{"formula": "SrNiAuZn2", "sg": "#63", "xc": "HSE06", "formation energy per atom [eV/atom]": -0.3}
{"formula": "YHfN2", "sg": "#166", "xc": "r2SCAN+SOC", "formation energy per atom [eV/atom]": -2.0}
{"formula": "Sc2NbZn", "sg": "#123", "case": "-1.2% biaxial strain in the (100) plane", "xc": "PBEsol+SOC", "electronic density of states near the Fermi level (within about 0.2 eV) [states/eV per atom]": 0.914, "average Fermi velocity [10⁵ m/s]": 2.918}
{"formula": "W3CuAl2", "sg": "P2/m", "xc": "PBEsol", "atomic volume [A^3/atom]": 15}
{"formula": "Sr4HfPbO8", "sg": "#10", "xc": "r2SCAN", "atomic volume [A^3/atom]": 15}
{"formula": "SrScInSnO6", "sg": "#146", "xc": "r2SCAN+D3(BJ)-ATM", "CBM effective mass [m0]": 0.35}
{"formula": "Ba2SrSnO", "sg": "#123", "xc": "LDA", "incompressibility [GPa]": 48}
{"formula": "delafossite AgAlO2", "sg": "R-3m", "case": "+1% biaxial strain in the (0001) plane, other dimensions held", "lab value": "unstrained AgAlO2 (3-layer polytype, R-3m): band gap = 3.2 eV (powder, diffuse reflectance)", "xc": "DD-RSH-CAM", "calculated VBM–CBM gap [eV]": 3.4}